## ordered In0.5Al0.5P (P-4m2), at the lattice parameters of GaAlP2
DFT-r2SCAN results
computed min. direct gap: 2.115 eV
experimental value: In0.5Al0.5P (alloy, F-43m): smallest direct gap = 2.61 eV (film, 6e+17 carriers per cm³, p-type cladding layer in laser structure, photoreflectance)

## SiO2 (I4/mmm), +1% biaxial strain in the (001) plane
DFT-PBE results
computed min. direct gap: 5.230 eV
experimental value: unstrained SiO2 (P42/mnm): optical gap = 8.75 eV (single crystal, 290 K, optical absorption threshold)